DFT results

formula & symmetry & case & method & remark & result & experimental value \\
\hline
Cd$_{3}$Y & Fm$\bar{3}$m & pressurized to 3 GPa & r2SCAN & - & a-axis length 7.034 Å; density 8.133 g/cm3; mean NN distance 3.046 Å & Cd3Y (Fm-3m) at ambient pressure: a = 7.412 Å (diffraction) \\
SSb$_{2}$SeTe & R3m & (0001)-plane biaxial strain: -0.75% & PBE+D3(BJ) & - & energy difference ΔE with respect to the unstrained lattice 0.881 meV atom⁻¹; average in-plane stress (σ$_{xx}$ + σ$_{yy}$)/2 (tensile > 0) -0.696 GPa & - \\
CoIrNiSi$_{6}$ & I4mm & - & SevenNet-l3i5 (machine-learned potential) & - & bulk modulus B$_{0}$ 167 GPa & - \\
In2GaSb3 & I-4m2 & - & PBE+D3(BJ) & doubtful & elastic stiffness constant C$_{44}$ 27.33 GPa; ν$_{VRH}$ 0.293; H$_{V}$ (empirical estimate) 3.149 GPa; polycrystalline longitudinal sound velocity 3.591 km s⁻¹; transverse acoustic velocity v$_{T}$ in polycrystalline form 1.942 km s⁻¹; θ$_{D}$ from the mean sound velocity 200.6 K & - \\